First-principles data

K2ScRuO6 (space group Fm-3m), Sr substituting for K, 1 in 8 | DFT (r2SCAN) | DOS near EF (about ±0.4 eV) 0.450 states/eV per atom
AlIrMo5Ru (space group Pmm2), neutral Mo on the Ru site (Mo_Ru), 32-atom cell | DFT (r2SCAN) | DOS near EF (about ±0.4 eV) 0.623 states/eV per atom
inverse Heusler Fe2CoSi (space group F-43m), Rh substituting for Co, 1 in 8 | HSE03 (remark: doubtful: the cells may be in different spin or electronic states, so their differences needn't come from the stated change) | DOS near EF (about ±0.4 eV) 0.360 states/eV per atom | near-EF spin polarization -27.42 % | total spin moment ms of the cell 49.27 μ_B
BaIn2PdPt (space group P4/nmm), neutral In vacancy defect (Vac_In) (4-fold site), 30-atom cell | rev-vdW-DF2 | DOS near EF (about ±0.4 eV) 0.534 states/eV per atom
Nb3TiC2Sn2 (space group P3m1), Al substituting for Sn (next to 6 Nb and 6 Sn), 1 in 8 | HSEsol | DOS near EF (about ±0.4 eV) 0.397 states/eV per atom
Ag3Al5Cu2 (space group Cm) | MGGAC | DOS near EF (about ±0.4 eV) 0.236 states/eV per atom
Mg5Si3Sr2 (space group P4mm), neutral H interstitial defect (H_i), 30-atom cell | optB88-vdW | DOS near EF (about ±0.4 eV) 0.210 states/eV per atom
Al2IrO6 (space group P42/mnm), neutral Al on the Ir site (Al_Ir), 36-atom cell | BLYP | DOS near EF (about ±0.4 eV) 0.411 states/eV per atom
Pt2Se2Y7 (space group Imm2), neutral Pt vacancy defect (Vac_Pt), 33-atom cell | hybrid DFT (HSE06) | DOS near EF (about ±0.4 eV) 0.628 states/eV per atom
K2O6SnTi (space group P4mm), Pb-on-Sn substitution (Pb_Sn), 1 in 4 | DFT (PBEsol) | DOS near EF (about ±0.4 eV) 0.675 states/eV per atom | near-EF spin polarization -44.64 % | total spin moment ms of the cell 7.784 μ_B | largest atomic spin magnetic moment 0.450 μ_B
rock-salt CrN (space group Fm-3m), Ge-on-Cr substitution (Ge_Cr), 1 in 16 | r2SCAN+rVV10 (remark: not the ground state) | DOS near EF (about ±0.4 eV) 0.178 states/eV per atom | near-EF spin polarization 35.59 % | total spin moment ms of the cell 44.41 μ_B | largest atomic spin magnetic moment 2.661 μ_B
Sc2Se (space group Pnma) | DFT (PBEsol) | DOS near EF (about ±0.4 eV) 0.912 states/eV per atom
Al3Cu2 (space group P-3m1), vanadium-on-Al substitution (11-fold site), 1 in 18 | hybrid DFT (HSE06) | DOS near EF (about ±0.4 eV) 0.237 states/eV per atom | near-EF spin polarization 1.85 % | total spin moment ms of the cell 3.716 μ_B | largest atomic spin magnetic moment 2.806 μ_B
Au2BaSn (space group P63/mmc) | BEEF-vdW | DOS near EF (about ±0.4 eV) 0.496 states/eV per atom
CrB-type BTa, Nb-on-Ta substitution (Nb_Ta), 12.5% Nb | hybrid DFT (HSE06) | DOS near EF (about ±0.4 eV) 0.176 states/eV per atom
TaWV2S8 (space group P3m1) | rev-vdW-DF2 | DOS near EF (about ±0.4 eV) 0.438 states/eV per atom | near-EF spin polarization -13.59 % | largest atomic spin magnetic moment 0.777 μ_B
D03 Fe3Ge | HSEsol | DOS near EF (about ±0.4 eV) 0.584 states/eV per atom | near-EF spin polarization -62.91 % | largest atomic spin magnetic moment 2.989 μ_B [measured: Fe3Ge (Pm-3m): ordered moment = 2.2 μB (for Fe, magnetization and Mossbauer spectroscopy)]
IrYZn (space group P31m) | DFT (PBEsol) | DOS near EF (about ±0.4 eV) 0.475 states/eV per atom
NbS8Sn2V (space group P2/m) | HSE06+D3(BJ) | DOS near EF (about ±0.4 eV) 0.038 states/eV per atom | near-EF spin polarization 39.48 % | largest atomic spin magnetic moment 1.812 μ_B
AgZn2GaO4 (space group Fmm2) | PBEsol+D3(BJ) | DOS near EF (about ±0.4 eV) 0.289 states/eV per atom
Co3V (space group Pm-3m), Nb-on-Co substitution (Nb_Co), 1 in 24 | HSE03 | DOS near EF (about ±0.4 eV) 0.441 states/eV per atom
Au5Mg4Y (space group P4/mmm), Cd-on-Mg substitution (Cd_Mg) (next to 8 Au and 6 Mg), 1 in 16 | DFT (LDA) | DOS near EF (about ±0.4 eV) 0.385 states/eV per atom
Ba2Mg2Au2SiGe3 (space group C2) | DFT (LDA) | DOS near EF (about ±0.4 eV) 0.285 states/eV per atom
BNi4Y (space group P6/mmm), C-on-B substitution (C_B), 25% C | TPSS | DOS near EF (about ±0.4 eV) 0.557 states/eV per atom